First-principles data

Ti₂AgCu (P4mm) was studied in PBE, where its volume per atom equals 15.9 Å³/atom.
Hf₂ZrNbO₈ (Pmm2) (uniaxial [001] strain of +2.4%) was studied in PBEsol, where its a-axis lattice constant equals 3.546 Å, its b lattice parameter equals 3.547 Å, its unit cell dimension c equals 10.44 Å, its calculated density equals 8.465 g/cm³, its mean nearest-neighbour distance equals 2.047 Å and its shortest Zr–neighbor distance in the first coordination shell equals 2.060 Å.
zinc-blende Si₀.₅Ge₀.₅ (F-43m) was studied in SevenNet-l3i5 (machine-learned potential), where its bulk modulus B equals 79 GPa.
Within PET-OMat-S (machine-learned potential), ordered NbS₁.₅Se₀.₅ (P-3m1) (P-3m1 configuration, 5% heteroatomic pairs) (remark: doubtful: it includes the strain energy of another functional's geometry) is found to have an E_f of -0.95 eV atom⁻¹.
A15 V3Si (Pm-3n) (-0.5% biaxial strain in the (111) plane) was studied in r2SCAN, where its DOS within ~0.2 eV of EF equals 1.424 states/eV per atom, its strain-induced change in total energy equals 0.472 meV per atom and its mean in-plane stress (negative in compression) equals -1.377 GPa.
Within r2SCAN+D3(BJ)-ATM, ordered ZnSe₀.₅S₀.₅ (P3m1) (+2% [11-20] uniaxial strain, lateral dimensions fixed) is found to have a static dielectric constant κ of 9.0.
Bi₂PbSnO₆ (R-3) was studied in PBEsol, where its average electron effective mass equals 0.69 m₀.
Sc₂GaAlO₆ (Cm) was studied in SevenNet-l3i5 (machine-learned potential), where its volume per atom equals 11.4 Å³/atom.
A sheet of Pb3GeSSe2Te (+1.5% uniaxial strain along a shortest lattice vector, other dimensions held) was studied in PBE, where its average electron effective mass equals 0.17 m₀.
rock-salt cesium fluoride (Fm-3m) ((001) biaxial strain, ε∥ = +3%, ε⊥ = 0) was studied in PBEsol+D3 (remark: without LO-TO splitting), where its top zone-centre optical mode equals 123 cm⁻¹. Experiment gives CsF (Fm-3m) a highest zone-centre phonon of 127 cm⁻¹ (film, far-infrared transmission).
Nb2AlC MAX phase (P63/mmc) (+1.5% biaxial strain in the (0001) plane, other dimensions held) was studied in PBE, where its calculated energy band gap equals 0.00 eV. In the lab, unstrained Nb2AlC (P63/mmc) shows a band gap of 0 eV (a metal, no gap).
IrIn (Pm-3m) ((001) biaxial strain, ε∥ = +3%, ε⊥ = 0) was studied in PBE (remark: without LO-TO splitting), where its top zone-centre optical mode equals 128 cm⁻¹.
CdZnV₂O₇ (C2) (+2.25% equibiaxial strain in (001)) was studied in LDA, where its a-axis lattice constant equals 6.721 Å, its b lattice parameter equals 8.814 Å, its unit cell dimension c equals 4.824 Å, its calculated density equals 4.683 g/cm³, its mean nearest-neighbour distance equals 1.775 Å and its shortest Zn–neighbor distance in the first coordination shell equals 2.050 Å.
Within PBEsol, an atomically thin sheet of NbWS₂Se₂ (remark: doubtful) is found to have a work function φ of 5.77 eV.
ordered Ga₀.₅Al₀.₅N (P3m1) was studied in HSE06@PBE, where its calculated minimum direct energy gap equals 4.287 eV.
Re₃Co₅ (Pmm2) (lattice parameters set to Re₃Ru₅ values) was studied in PBEsol (remark: doubtful), where its net magnetic moment μ equals 0.73 Bohr magnetons per atom.